Computed values

Task: estimate the HSEsol result for B2 IrAl in #221.
Answer: volume per atom 13.1 Å3/atom

Task: estimate the LAK result for RbOs2O6 in #227.
Answer: volume per atom 14.7 Å3/atom
When it is measured, the volume is 14.37 Å³/atom (300 K, diffraction).

Q: What does HLE17 give for orthorhombic zinc germanium dinitride (r2SCAN-optimized structure)?
A: The computed smallest direct band-gap energy E_g,dir is 2.46 eV.
In the lab, it shows a band gap of 3.2 eV.

Q: What does revPBE+D3 give for SrCu2O2 in #141?
A: The lattice parameter a is 5.401 angstrom and the c-axis length is 9.868 angstrom.
Experiment gives it a = 5.469, c = 9.826 Å (powder).

Q: What does LDA give for B1 sodium fluoride (remark: without LO-TO splitting)?
A: The highest optical phonon frequency at Γ is 276 cm^-1.
Experimentally, it has a highest zone-centre phonon of 250.5 cm⁻¹.

Q: What does vdW-DF-cx give for Cu6Sn5 in #15?
A: The aggregate shear modulus is 41.2 GPa, the E_iso is 108 GPa, the ν_iso is 0.305, the C11 is 153 GPa, the C12 is 62.9 GPa and the C13 is 59.3 GPa.
In experiments on it, the shear modulus is 32.68 GPa (293 K, from Young's modulus and Poisson's ratio measured in compression), the Young's modulus is 112.3 GPa (η, monoclinic) and the Poisson's ratio is 0.31 (ultrasonic pulse-echo).

Task: estimate the revPBE result for LiYF4 in I41/a (remark: the highest polar mode's).
Answer: frequency of the q = 0 transverse optical mode 372 cm^-1

Q: What does optB88-vdW give for akimotoite (magnesium metasilicate) in #148?
A: The C33 is 349 GPa, the C44 is 99.9 GPa and the C66 is 144 GPa.
When MgSiO3 (R-3) is measured, the C33 is 382 GPa (ilmenite structure, 298 K), the C44 is 104 GPa (single crystal, Brillouin spectroscopy at room conditions) and the C66 is 152 GPa (ilmenite, single crystal).

Q: What does AM05 give for rocksalt rubidium fluoride in #225?
A: The volume per atom is 23.0 Å3/atom.
In the lab, it shows a volume of 22.43 Å³/atom (diffraction).

Q: What does optB86b-vdW give for zircon-type ytterbium vanadate?
A: The computed E_gap is 0.00 eV.
When YbVO4 (I41/amd) is measured, the optical gap is 3.79 eV (at an unstated temperature, by optical absorption, on a single crystal).

Q: What does HSE06 give for vacancy-ordered double perovskite Rb2SnBr6 in Fm-3m (on the r2SCAN+rVV10 structure)?
A: The computed E_gap is 2.24 eV.

Task: estimate the rev-vdW-DF2 result for sinoite (disilicon dinitride oxide).
Answer: C33 312 GPa, C44 134 GPa and C66 71.2 GPa

Q: What does r2SCAN+rVV10 give for γ-tritin tetranitride?
A: The formation energy from the elements is -0.02 eV per atom.

Q: What does revTPSS give for cotunnite-type plumbous bromide?
A: The volume per atom is 30.8 Å3/atom.
In the lab, it shows a volume of 30.32 Å³/atom (diffraction).

Q: What does PBE0 give for inverse spinel cobalt gallate in #74 (remark: of the electrons alone, at long wavelengths)?
A: The n is 1.97 and the Δn is 0.0195.
In the lab, CoGa2O4 (spinel, Fd-3m) shows a refractive index of 2.212 (single crystal, at 300 nm, ellipsometry).

Task: estimate the LAK result for V2AlC MAX phase in P63/mmc.
Answer: C33 350 GPa, C44 159 GPa and C66 130 GPa

Q: What does r2SCAN with spin-orbit coupling, by independent particles and with the shift to HSE06's gap, at 589 nm give for ceria (ceric oxide) (r2SCAN-optimized structure)?
A: The n is 2.53 and the Δn is 0.000.
As measured, it has a refractive index of 2.404 (at 800 nm).

Q: What does r2SCANh give for PdCrO2 delafossite?
A: The aggregate shear modulus is 77.9 GPa, the E_iso is 206 GPa, the ν_iso is 0.325, the C11 is 273 GPa, the C12 is 107 GPa and the C13 is 136 GPa.

Q: What does B3LYP give for K3Cu3Th2S7 in #63 (r2SCAN-optimized structure)?
A: The computed smallest direct band-gap energy E_g,dir is 2.79 eV.
In experiments on K3Cu3Th2S7 (Cmcm), the optical gap is 2.49 eV (at an unstated temperature, by optical spectroscopy).

Q: What does optB88-vdW give for hedenbergite (CaFeSi2O6)?
A: The computed E_gap is 0.26 eV.

Q: What does r2SCAN-L give for KSbSe2 in #2?
A: The computed E_gap is 1.62 eV.

Q: What does MS2 give for CdI2-type cobaltous bromide?
A: The local spin moment on Co is 2.58 Bohr magnetons.
In experiments on CoBr2 (P-3m1), the ordered moment is 2.8 μB (for Co, by neutron diffraction).

Q: What does r2SCAN+D4 give for wurtzite cadmium(II) selenide in #186?
A: The volume per atom is 28.5 Å3/atom.
Measurements on CdSe (P63mc) find a volume of 28.05 Å³/atom (diffraction).

Q: What does BLYP give for manganese tetraboride in #14?
A: The formation energy from the elements is -0.21 eV per atom.